DFT results

crystal, space group, expt., theory, result
orthorhombic Ruddlesden–Popper La4Ni3O10, "Cmce, orthorhombic", "a = 5.413, b = 27.96, c = 5.462 Å (diffraction, on the paper's own axes)", r2SCAN0, lattice constant a 5.396 Å; lattice constant b 27.802 Å; lattice constant c 5.478 Å
bunsenite (NiO), -, a = 4.17 Å (powder XRD), rVV10, lattice constant a 4.224 Å
Cl7Nb3Se5, "P2_1/m, monoclinic", -, revPBE+D3, lattice constant a 7.342 Å; lattice constant b 12.560 Å; lattice constant c 7.970 Å; cell angle β 106.31 degrees
Cs2Cd3Te4, Ibam, "a = 6.667, b = 13.01, c = 15.39 Å (diffraction, on the paper's own axes)", SCAN, lattice constant a 6.747 Å; lattice constant b 13.235 Å; lattice constant c 15.649 Å
Be3Mn4O12SSi3, "P-43n, cubic", "a = 8.29 Å (helvite, approximate, natural mineral)", PBE+U, lattice constant a 8.385 Å
Ge3Ta5, "I4/mcm, tetragonal", "a = 6.6, c = 12.01 Å (α, tetragonal)", B3LYP, lattice constant a 6.688 Å; lattice constant c 12.150 Å
zircon-type O4SiZr, -, "a = 6.6, c = 5.98 Å (zircon)", RPBE, lattice constant a 6.732 Å; lattice constant c 6.053 Å
CdEuGeSe4, "Ama2, orthorhombic", "a = 10.752, b = 10.627, c = 6.674 Å (293 K, X-ray diffraction, on the paper's own axes)", revPBE+D3, lattice constant a 10.513 Å; lattice constant b 10.311 Å; lattice constant c 6.676 Å
KNbO3, "Pm-3m, cubic", "a = 4.02 Å (E2_1 (perovskite type), listed as cubic, diffraction)", vdW-DF3-opt2, lattice constant a 4.001 Å
In2O4Sr, "Pnma, orthorhombic", "a = 9.809, b = 3.265, c = 11.449 Å (diffraction, on the paper's own axes)", HSE06+D3, lattice constant a 9.734 Å; lattice constant b 3.243 Å; lattice constant c 11.417 Å
Ba4Cl2Ge3S9, "P6_3, hexagonal", "a = 9.82, c = 12.054 Å (293 K, diffraction)", revPBE+D3, lattice constant a 9.744 Å; lattice constant c 12.003 Å
Ba3Cr2O8, "R-3m, rhombohedral", "a = 5.742, c = 21.387 Å (rhombohedral R-3m, hexagonal axes, 300 K, hexagonal setting, powder neutron diffraction)", r2SCAN+D3, lattice constant a 5.719 Å; lattice constant c 21.338 Å